First-principles data

In<sub>3</sub>P<sub>2</sub>As [Pmn2<sub>1</sub>]
functional: LMBJ
calculated smallest valence-to-conduction band gap at the same k-point: 1.041 eV

lithium indium telluride (LiInTe<sub>2</sub>) [P-3m1], at 2 GPa
functional: HSE06 hybrid DFT
calculated bandgap energy: 0.7 eV
observed: LiInTe2 (chalcopyrite, I-42d) at ambient pressure: band gap = 1.46 eV

beta-tin
functional: DFT (PBEsol)
300 K lattice-scattering resistivity in the basal plane: 8.731 μΩ-cm
ρ<sub>ph</sub>(300 K) along c: 14.46 μΩ-cm
λ<sub>e</sub>-ph: 0.792
conduction-electron mean free path at 300 K: 8.962 nm
observed: resistivity = 9.9 μΩ cm (tetragonal, single crystal, in the basal plane, 293 K), resistivity = 13.1 μΩ cm (single crystal, along c, at standard temperature), electron–phonon coupling constant = 0.6 (by McMillan's formula)

AlScN<sub>2</sub> [P4/mmm], at 4.5 GPa
functional: HSE06 hybrid DFT
calculated smallest valence-to-conduction band gap at the same k-point: 1.780 eV

WPt3Cu2 [P4/mmm]
functional: HSE06 hybrid DFT
atomic volume: 14 Å^3/atom

CuInSe<sub>2</sub> [R-3m], on the lattice of YCuSe2
functional: rev-vdW-DF2
remark: without LO-TO splitting
highest optical phonon frequency at Γ: 271 cm-1
observed: unstrained CuInSe2 (I-42d): highest zone-centre phonon = 212 cm⁻¹ (unpolarised far-infrared reflectivity)

GaAlSe3 [R3c]
functional: DFT-LDA
remark: without LO-TO splitting
highest optical phonon frequency at Γ: 311 cm-1

AcRbTe<sub>2</sub> [P6<sub>3</sub>/mmc], on the lattice of CsAcTe2
functional: DD-PBE0
calculated bandgap energy: 3.1 eV